First-principles data

cesium tin mercury bromide (Cs2SnHgBr6) (R-3), neutral interstitial Br (Br_i), 30-atom simulation cell | PBEsol | largest displacement of a host atom: 2.272 Å
K3OBr (P4/mbm), (100) surface, 18.2 Å film | r²SCAN+D3(BJ)-ATM | surface energy σ: 0.37 J/m2
strontium tin telluride (Sr3SnTe4) (Pmm2) | PET-OMAD-S (machine-learned potential) | V/N: 35.0 A^3/atom
LaNi4Cu (F-43m), Cd substituting for Cu, 1 in 4 | r2SCAN | electronic DOS in a window of about ±0.4 eV centered on the Fermi energy: 0.958 states/eV per atom
MgZr4Rh5 intermetallic (P4/mmm), (110) surface, film 9.2 angstroms in thickness | HSE06 | computed band gap: 0.00 eV
V4Mo3 (R-3m) | PBEsol | V/N: 13.9 A^3/atom
BaCuO4 (P-1) | LAK | computed band gap: 0.93 eV
InGa3P3Sb (Pm), neutral Ga vacancy (next to 4 P), 32-atom cell, from the pure elements | SevenNet-0 (machine-learned potential) | ΔE_f: 2.51 eV
Rb2CaZn2Se4 (C2/m), (010) surface, 4.1 Å film | HISS (remark: doubtful: it includes the strain energy of another functional's geometry) | surface energy σ: 0.31 J/m2
Fe7GaAl4 intermetallic (P-3m1), (10-10) surface, film 3.5 angstroms in thickness | PBEsol+SOC | electronic DOS in a window of about ±0.2 eV centered on the Fermi energy: 0.844 states/eV per atom | maximum atom-resolved spin moment: 2.457 μ_B | maximum absolute local orbital moment: 0.066 μ_B
Cs3Ag2I (C2/c) | HSE06 (remark: doubtful) | conduction-band effective mass: 0.70 m0
thallium nickel gallium fluoride (TlNiGaF6) (P312) | HISS | computed band gap: 6.65 eV
MgLaCu2Ga2 (P-3m1) | SG4 (remark: doubtful: it includes the strain energy of another functional's geometry) | formation enthalpy: -0.39 eV/atom
Ba2CdTeO6 (Fm-3m), (110) surface, 5.9 Å film | HSE06 | nearest-neighbor distance averaged over all atoms: 2.099 Å | separation of the film's two opposite outermost atomic planes: 5.135 Å | separation of the closest pair of atoms: 1.850 Å
Ag2HgI4 (I-4), neutral Hg vacancy, 35-atom cell | GFN1-xTB (tight binding) | computed widest band gap in the vicinity of the Fermi level: 3.051 eV | computed gap between the highest occupied and lowest unoccupied levels: 0.000 eV [expt.: Ag2HgI4 (I-4): band gap = 2.45 eV (nanostructure, diffuse reflectance)]
titanium selenide (Ti2Se3) (R-3c), (10-11) surface, film 7.8 angstroms in thickness | r²SCAN+SOC | electron affinity χ: 4.63 eV
VTeI (P21/m) | MVS | magnetic moment: 0.67 Bohr magnetons per atom
Ti2Nb2CN3 (P4/mmm), (110) surface, 10.8 Å film | HISS (remark: doubtful: it includes the strain energy of another functional's geometry) | surface energy σ: 1.45 J/m2
CaScCu2Ge2 (P-3m1) | WC | electronic DOS in a window of about ±0.4 eV centered on the Fermi energy: 0.371 states/eV per atom
CoIr5Cu2Al6 intermetallic (Pm) | r2SCAN (remark: doubtful) | energy relative to the composition-weighted average of Co3CuAl3 and Ir3CuAl3 in their R3m forms: -2.996 meV/atom
CoPtNi2Al4 intermetallic (I4/mmm) | optB88-vdW | electronic DOS in a window of about ±0.4 eV centered on the Fermi energy: 0.498 states/eV per atom | spin polarization near E_F: -10.81 % | maximum atom-resolved spin moment: 0.610 μ_B
Hf2PdH2 (I4/mmm), (101) surface, 12.2 Å film | r2SCAN | surface energy σ: 1.97 J/m2
Nb2MoNi intermetallic (P4/mmm), (110) surface, film 4.5 angstroms in thickness | r2SCAN | WF: 4.27 eV
Ba2Ag4Ga3Al intermetallic (C222), neutral Ag monovacancy (VAg) (site 1 of 3), relative to the pure elements, supercell of 30 atoms | vdW-DF3-opt2 (remark: doubtful: it includes the strain energy of another functional's geometry) | ΔE_f: 0.82 eV